DFT results

Task: estimate the RPBE result for spinel zinc manganite (remark: without LO-TO splitting).
Answer: highest zone-center phonon frequency 622 cm⁻¹
In the lab, it shows a highest zone-centre phonon of 679 cm⁻¹ (tetragonal spinel, ceramic, 300 K, micro-Raman scattering).

Task: estimate the r2SCAN result for kyawthuite (bismuth antimonate) (r2SCAN-D4 optimized structure).
Answer: electronic permittivity 4.97

Q: What does r2SCAN, corrected for spin-orbit coupling give for Sr2PbO4-type cadmium orthostannate?
A: The calculated least direct gap is 1.15 eV.

Q: What does revPBE+D3 give for orthorhombic ZnSb in Pbca?
A: The bulk modulus is 59 GPa.
When it is measured, the bulk modulus is 54.8 GPa (roughly, at 300 K, from ultrasonic elastic constants).

Q: What does HSE06+D3 give for α-zirconium tungstate (remark: D3 may have made this false)?
A: The calculated least direct gap is 5.38 eV.
As measured, it has a band gap of 4.0 eV.

Task: estimate the revPBE result for CaF₂ (calcium fluoride) in No. 225.
Answer: highest phonon at Γ with LO-TO splitting 434 cm⁻¹ and LO phonon at Γ 434 cm⁻¹
As measured, CaF2 (Fm-3m) has a zone-centre LO phonon of 463 cm⁻¹ (infrared absorption).

Task: estimate the LAK result for gamma titanium aluminide (remark: in its own antiferromagnetic order).
Answer: net magnetic moment 0.00 μB per atom

Task: estimate the G0W0@r2SCAN result for In(OH)₃ (indium(III) hydroxide) in No. 148 (using the r²SCAN-relaxed structure).
Answer: calculated band gap 5.63 eV
Experimentally, In(OH)3 (cubic, Im-3) has a band gap of 4.99 eV (powder, UV-vis diffuse reflectance).

Task: estimate the revPBE+D3 result for orthorhombic perovskite NaOsO₃.
Answer: spin moment of Os 0.78 μB
When NaOsO3 (Pnma) is measured, the ordered moment is 1 μB (perovskite, for Os).

Task: estimate the B3LYP result for BiPS4 in Ibca (on the r2SCAN+rVV10 structure).
Answer: calculated band gap 2.69 eV

Q: What does HSE06 with spin-orbit coupling give for marcasite-type RuAs2 in Pnnm (on the r2SCAN structure)?
A: The calculated least direct gap is 1.55 eV.

Task: estimate the r2SCAN+rVV10 result for wurtzite cadmium selenide in No. 186.
Answer: formation energy -0.73 eV per atom
Experimentally, it has a formation enthalpy of -144 kJ/mol (at 298 K, from vapour pressures and emf measurements).

Q: What does BLYP give for double perovskite strontium yttrium tantalate?
A: The static dielectric constant is 32.4.
As measured, Sr(Y0.5Ta0.5)O3 (alloy, perovskite) has a static permittivity of 28 (ceramic, microwave frequency).

Task: estimate the B3LYP result for Zn₂P₂S₆ (zinc phosphorus trisulfide) in No. 12 (cell and ions relaxed in r2SCAN+rVV10) (remark: it relaxed far from the starting structure).
Answer: calculated band gap 3.46 eV
When it is measured, the optical gap is 3.3 eV (taking the gap as direct, at room temperature, from a Tauc plot of absorption, on a single crystal).

Task: estimate the r2SCAN+rVV10 result for thallium cadmium iodide (Tl₄CdI₆) in No. 128.
Answer: lattice constant a 9.102 Å and lattice constant c 9.706 Å
When it is measured, a = 9.232, c = 9.601 Å (293 K, diffraction).

Q: What does LAK give for Mo (molybdenum)?
A: The lattice constant a is 3.192 Å.
Measurements on Mo (Im-3m) find a = 3.147 Å (bcc, 298 K).